Computed values

NaScS2 (space group R-3m, #166)
functional: HSE06
theoretical band gap: 2.74 eV

ordered Cs0.2Rb0.8F (space group I4/m, #87)
functional: HSE06
theoretical band gap: 7.25 eV

KLa2Th2Ni4 (space group Immm, #71)
functional: r2SCAN+rVV10
theoretical band gap: 0.00 eV

Bi2O2S (space group Pnnm)
functional: HSE06
theoretical band gap: 1.58 eV

BiCl3 (space group P-3)
functional: an optimally tuned hybrid with spin-orbit coupling
theoretical band gap: 4.56 eV

tetragonal BiOCl (space group P4/nmm, #129)
functional: HSE06
theoretical band gap: 3.60 eV
experiment: band gap 3.29 eV (powder, optical absorption edge)

AlAsO3 (space group R-3, #148)
functional: HSE06+D3
theoretical band gap: 5.09 eV

PbInCl7 (space group C2/m, #12)
functional: HSE06
theoretical band gap: 2.55 eV

Hf2N2Te (space group I4/mmm)
functional: HSE06
theoretical band gap: 0.17 eV

Y2NiRh (space group Fm-3m, #225)
functional: r2SCAN
theoretical band gap: 0.00 eV

Ga4Zr2SnO12 (space group C2/m, #12)
functional: r2SCAN
theoretical band gap: 3.30 eV

Li3IrF6 (space group R3, #146)
functional: HSE06
theoretical band gap: 4.87 eV

KVO2(OH)2 (space group Fdd2, #43)
functional: B3LYP
theoretical band gap: 5.77 eV

wolframite-type ScTaO4
functional: r2SCANh
theoretical band gap: 5.60 eV

ThRh3B (space group Pm-3m, #221)
functional: r2SCAN
theoretical band gap: 0.00 eV

matlockite-type PbBrF
functional: HSE06
theoretical band gap: 3.51 eV